formula, space group, theory, remark, result, observed
rhombohedral ZnMoF6, R-3, WC, -, theoretical band-gap energy 0.0 eV, -
tetragonal InGaBi2, I-42d, PBEsol+D3(BJ), doubtful: it includes the strain energy of another functional's geometry, formation energy per atom 0.1 eV/atom, -
monoclinic tellurium disulfide, C2, HSE06+D3(BJ), -, theoretical band-gap energy 1.9 eV, -
tetragonal CsRbHgO2, I4mm, DFT-PBEsol, -, lowest q = 0 optical phonon frequency ν_opt (minus sign if imaginary) 51.74 cm⁻¹; directionally averaged lattice thermal conductivity κL at 300 K 0.925 W/(m K); phonon thermal conductivity κph in the plane normal to c at 300 K 0.807 W/(m K); lattice thermal conductivity in the c direction at 300 K 1.161 W/(m K); lattice thermal conductivity (κxx + κyy + κzz)/3 at 300 K with one isotope per element 0.926 W/(m K); mean clamped-ion dielectric constant 3.267, -
1T-NbS2, P-3m1, r2SCAN+D3(BJ), -, cell length a 3.371 Å; unit-cell parameter c 5.892 Å; ρ 4.496 g/cc; average distance from each atom to its closest neighbor 2.473 Å; average nearest-neighbor distance around Nb (CN = 6) 2.473 Å, "NbS2 (P-3m1): a = 3.42, c = 5.938 Å (film, 293 K, synchrotron powder XRD); NbS2 (rhombohedral, R3m): density = 4.4 g/cm³ (298 K)"
monoclinic Li2LaRhO4, P2/m, TASK, doubtful, CBM effective mass 2.51 m_e, -
orthorhombic NbRh2, Cmmm, DFT-PBEsol, -, elastic Debye temperature θD 440.8 K, -
orthorhombic InGaAsSb, Pmm2, DFT (LDA), -, volume per atom 28 Å³ per atom, -